| Compound | Symmetry | Case | Method | Remark | Ionization potential [eV] | measured |
|---|---|---|---|---|---|---|
| MgZnO<sub>2</sub> | - | (001)-oriented film, approx. thickness: 9 Å, orientation: {100} (parent cubic basis) | PBE | - | 4.58 | - |
| InGa<sub>2</sub>As<sub>3</sub>(010) | Imm2 | 12.2 Å slab | LDA | - | 5.07 | - |
| SnGeSe2 | Pmc21 | sheet, 2 layers | PBE | doubtful | 4.73 | - |
| MgSnAs<sub>2</sub>(11-20) | R3m | 4.3 Å slab | PBE | - | 5.39 | - |
| BN | P-6m2 | freestanding sheet, layer count 2 | r2SCAN | doubtful | 6.08 | - |
| ZrSnS<sub>2</sub>Se<sub>2</sub> | Pm | freestanding sheet, layer count 2 | r²SCAN+D3(BJ) | doubtful | 6.41 | - |
| orthorhombic GeS | Pnma | sheet, 2 layers | rev-vdW-DF2 | - | 5.11 | GeS (orthorhombic layered, Pnma): ionisation energy = 5.74 eV (XPS) |
| KHS(010) | P2<sub>1</sub>/m | 12.2 Å slab | PBE | - | 4.86 | - |
| ZrSSe | P3m1 | sheet, 1 layer | SCAN | doubtful | 6.17 | - |
| Ta<sub>2</sub>O<sub>5</sub>(010) | Pmmn | 19.5 Å slab | LDA | - | 5.78 | - |
| MoSTe | R3m | sheet, 2 layers | PBE+D3(BJ) | doubtful | 3.35 | - |
| YNbN<sub>2</sub>S(11-20) | P-6m2 | 7.3 Å slab | PBEsol | - | 5.51 | - |
| Mo2SSe3 | P2/m | sheet, 3 layers | HSE06@PBE | doubtful | 4.95 | - |
| CuPt-ordered In<sub>2</sub>AsSb(11-20) | - | 8.9 Å slab | PBE | - | 4.62 | - |
| orthorhombic MgGeN<sub>2</sub>(010) | - | 16.6 Å slab | LDA | - | 5.79 | - |
| rock-salt PbSe | Fm-3m | (001) surface, 15.5 Å film | r2SCAN | - | 4.61 | - |
| CrGaS2Br2 | Pmm2 | sheet, 2 layers | LDA | - | 5.87 | - |
| t-ZrO<sub>2</sub>(100) | - | 5.4 Å slab | HSE06 | - | 5.65 | - |
| GeSiN2O | Cm | (010) surface, 7.5 Å film | HSE06 | - | 7.38 | - |
| CdSbSe3 | - | neutral Se vacancy in a sheet, 30-atom cell | PBE0@PBE | doubtful | 6.53 | - |
| monoclinic Ga<sub>2</sub>O<sub>3</sub>(100) | - | 17.9 Å slab | PBE | - | 7.16 | - |
| Pb<sub>2</sub>CdAs<sub>2</sub>(100) | Cmc2<sub>1</sub> | 9.0 Å slab | PBEsol | - | 4.24 | - |
| MgGeO<sub>3</sub> ilmenite(0001) | - | 18.3 Å slab | HSEsol | - | 7.15 | - |
| Mg<sub>3</sub>Zn<sub>2</sub>O<sub>5</sub>(100) | C2/m | 4.3 Å slab | LDA | - | 4.37 | - |